Simulation summary

Calculations on Lu2AgSn (space group Fm-3m, No. 225) with r²SCAN yield a volume of 23.4 Å³/atom. Calculations on Ti2Sn (space group P63/mmc) with MACE-MPA-0 (machine-learned potential) yield a volume of 18.2 Å³/atom. When Ti2Sn (P63/mmc) is measured, the volume is 17.81 Å³/atom (diffraction). With HSE, we obtain for Ba2As (space group I4/mmm, No. 139) a volume of 38.2 Å³/atom. In experiments on Ba2As (I4/mmm), the volume is 38.07 Å³/atom (diffraction). Calculations on Ti3Te (space group Cmcm) with r²SCAN yield a volume of 18.5 Å³/atom.